{"compound": "bismuth nitride Bi₂N", "space_group": "No. 141", "method": "DFT-r2SCAN", "formation enthalpy [eV atom⁻¹]": 0.73}
{"compound": "Zr3S4Se2", "space_group": "P3m1", "method": "r2SCAN+D3(BJ)", "lowest optical phonon frequency at Γ (imaginary shown as negative) [cm⁻¹]": 22.82}
{"compound": "CaAg2In", "space_group": "Fm-3m", "method": "AM05", "DOS within ~0.2 eV of E_F [states/eV per atom]": 0.426}
{"compound": "strontium rhodium germanide SrRhGe₃", "space_group": "No. 107", "method": "SevenNet-0 (machine-learned potential)", "bulk modulus [GPa]": 77}
{"compound": "fluorite-type CoSi₂", "space_group": "No. 225", "experiment": "volume = 12.87 Å³/atom (diffraction)", "method": "vdW-DF", "average volume per atom [Å³ per atom]": 13.5}
{"compound": "Mg₃Sc₂Os intermetallic", "space_group": "No. 123", "method": "DFT-r2SCAN", "lowest optical phonon frequency at Γ (imaginary shown as negative) [cm⁻¹]": 93.13}
{"compound": "barium calcium gold phosphide BaCaAu₂P₂", "space_group": "No. 164", "method": "DFT-HSE06", "average volume per atom [Å³ per atom]": 23.1}
{"compound": "SrHfSb", "space_group": "I4/mmm", "method": "DFT-PBEsol", "DOS within ~0.2 eV of E_F [states/eV per atom]": 0.920, "Hill shear modulus [GPa]": 29.77, "Hill Young's modulus E_H [GPa]": 73.76, "elastic stiffness constant C11 [GPa]": 87.93, "elastic stiffness constant C12 [GPa]": 43.94, "elastic stiffness constant C13 [GPa]": 30.30}
{"compound": "SrMgAl4", "space_group": "P6/mmm", "method": "r2SCAN+SOC", "DOS within ~0.2 eV of E_F [states/eV per atom]": 0.471}
{"compound": "HfNbFe intermetallic", "space_group": "No. 74", "method": "AM05", "DOS within ~0.2 eV of E_F [states/eV per atom]": 0.853}
{"compound": "Ba2BiNbO6", "space_group": "C2/m", "method": "DFT-PBEsol", "conduction-band effective mass [m₀]": 0.48}
{"compound": "platinum iridium germanide Pt₂IrGe", "space_group": "No. 69", "method": "DFT-PBEsol", "θ_D from elastic constants [K]": 243.2}
{"compound": "In5AsSb4", "space_group": "I-4m2", "method": "DFT-HSE06", "calculated min. direct gap [eV]": 0.178}
{"compound": "TiW intermetallic", "space_group": "No. 74", "system": "lattice parameters set to TiV values", "method": "DFT-HSE06", "DOS within ~0.2 eV of E_F [states/eV per atom]": 0.800, "average band velocity magnitude at E_F [10⁵ m/s]": 4.498}
{"compound": "strontium nickel arsenide SrNi₂As₂", "space_group": "No. 139", "system": "+3% biaxial strain in (100), no Poisson relaxation", "method": "optB88-vdW", "remark": "without LO-TO splitting", "highest Γ-point phonon frequency [cm⁻¹]": 222}
{"compound": "scandium aluminum nitride ScAl₂N₃", "space_group": "No. 187", "method": "rSCAN", "calculated energy gap [eV]": 2.84}
{"compound": "SrMgAg₅ intermetallic", "space_group": "No. 119", "system": "uniaxial strain ε = -0.75% along [001]", "method": "mBEEF", "DOS within ~0.2 eV of E_F [states/eV per atom]": 0.363}
{"compound": "Si2N2O", "space_group": "Cmc21", "system": "-4.5% biaxial strain in the (010) plane, other dimensions held", "method": "DFT-r2SCAN", "E_strain [meV/atom]": 53.79, "average in-plane stress (σ_xx + σ_yy)/2 (tensile > 0) [GPa]": -16.58}
{"compound": "SrGeO₂", "space_group": "No. 59", "method": "DFT-PBEsol", "lowest optical phonon frequency at Γ (imaginary shown as negative) [cm⁻¹]": 63.24, "mean high-frequency relative permittivity": 4.048, "n_∞ (orientational average)": 2.012}
{"compound": "Mo₃IrAgAl₃ intermetallic", "space_group": "No. 156", "method": "sX-LDA", "calculated energy gap [eV]": 0.00}
{"compound": "titanium cobalt germanide TiCoGe", "space_group": "No. 189", "system": "+3.6% equibiaxial strain in (0001)", "method": "PBEsol+DMFT", "largest screened d-shell local moment in the paramagnetic phase [μ_B]": 0.385, "max. instantaneous d moment [μ_B]": 1.621, "quasiparticle mass renormalisation": 1.510}
{"compound": "Rb₃Cr₃Se₅S", "space_group": "No. 8", "method": "MACE-MPA-0 (machine-learned potential)", "Hill shear modulus [GPa]": 24.58, "Hill Young's modulus E_H [GPa]": 62.29, "Γ-point frequency of the computational cell's topmost phonon branch [cm⁻¹]": 258.5, "ΔE_mix vs. R3m RbCrSe₂ and R3m RbCrS₂ [meV/atom]": 3.346, "Poisson's ratio (Voigt–Reuss–Hill average)": 0.267, "speed of sound (longitudinal, polycrystalline) [km s⁻¹]": 4.054}
{"compound": "silver gallium tin oxide AgGaSnO₄", "space_group": "No. 82", "method": "SevenNet-0 (machine-learned potential)", "Hill shear modulus [GPa]": 16.25, "Hill Young's modulus E_H [GPa]": 44.30, "elastic stiffness constant C11 [GPa]": 71.57, "elastic stiffness constant C12 [GPa]": 46.08, "elastic stiffness constant C13 [GPa]": 47.36, "elastic stiffness constant C33 [GPa]": 61.49}
{"compound": "BS", "space_group": "Fmm2", "method": "DFT (LDA)", "lowest optical phonon frequency at Γ (imaginary shown as negative) [cm⁻¹]": 193.7}